First-principles data

## MgCdRh8Zn4Sn2 in I4/mmm, no. 139, same cell size and shape as MgCdRh8Zn4Ge2
WC results
computed energy gap: 0.0 eV

## HfSeHBr in R3m, no. 160
DD-RSH-CAM results
computed energy gap: 2.9 eV

## Y6Si2PTe3 in C2/m, no. 12, +2% (001) biaxial strain
DFT (PBEsol) results
computed energy gap: 0.0 eV

## KPH in P1, no. 1, ε_[100] = +3%, uniaxial
r2SCAN meta-GGA results
remark: doubtful: this method may have relaxed the cell to another structure than the given one
computed energy gap: 2.2 eV

## laitakarite (Bi4Se3) in R-3m, no. 166, ε_[11-20] = +1.2%, uniaxial
PBEsol+D3 results
computed energy gap: 0.0 eV

## CrMnRh4Al2 in P4/mmm, no. 123
DFT (PBEsol) results
computed energy gap: 0.0 eV

## CaLaCo4As4 in P4/mmm
vdW-DF-cx results
computed energy gap: 0.0 eV

## AsNi2GaO6 in R3
GW (G0W0 from r2SCAN) results
computed energy gap: 2.6 eV

## RbLi2BrCl2 in Immm, no. 71, ε_[010] = +1.6%, uniaxial
DFT-LDA results
computed energy gap: 4.8 eV

## Cu4MnSi2S7 in C2, no. 5
DFT (PBEsol) results
computed energy gap: 0.6 eV

## Ag2MnSiS4 in I-42m, no. 121, parallel magnetic moments
HSE06 hybrid DFT results
computed energy gap: 2.4 eV

## LaCoIr in Imma, no. 74
PBEsol+DMFT results
computed energy gap: 0.0 eV

## wolframite-type ScTaO4, ε_[010] = +1.2%, uniaxial
evGW0@r2SCAN results
computed energy gap: 6.4 eV

## InAl3P4 in Amm2, no. 38, -2% (100) biaxial strain
GW (G0W0 from LDA) results
computed energy gap: 2.1 eV

## Ga7AlTe3Se5 in P3m1, no. 156, -1.5% (0001) biaxial strain
HSE06+D3(BJ) results
computed energy gap: 1.4 eV

## Cs2TeO3 in P321, no. 150
OFR2 results
computed energy gap: 3.5 eV

## Cu2SrSnSe4 in I-42m, no. 121, at 2 GPa
TPSSh results
computed energy gap: 0.3 eV

## TiTaCo3Cu in R3m, no. 160
r2SCAN meta-GGA results
computed energy gap: 0.0 eV

## Pb5ZnSTe5 in P3m1, no. 156, same cell size and shape as Hg5ZnSTe5
HSE06 hybrid DFT results
computed energy gap: 0.3 eV

## rock-salt SrO in Fm-3m
HSE06+D3(BJ) results
computed energy gap: 4.8 eV
measured: band gap = 5.7 eV

## Cu4Al3 in C2/m, no. 12
r2SCAN meta-GGA results
computed energy gap: 0.0 eV
measured: Cu4Al3 (monoclinic): band gap = 0 eV (metallic, no gap)

## HgZn3S4 in P3m1, +1% biaxial strain in the (0001) plane
HSE06 hybrid DFT results
computed energy gap: 1.9 eV

## TaW3S4Se4 in Imm2, no. 44, -2.4% equibiaxial strain in (010), other strain components zero
HSE06+D3(BJ) results
computed energy gap: 0.0 eV

## B20 PtAl in P213, no. 198, ε_[001] = -2.4%, uniaxial
DFT (PBEsol) results
computed energy gap: 0.0 eV
measured: unstrained PtAl (cubic chiral B20 (FeSi type), P213): band gap = 0 eV (metallic, no gap)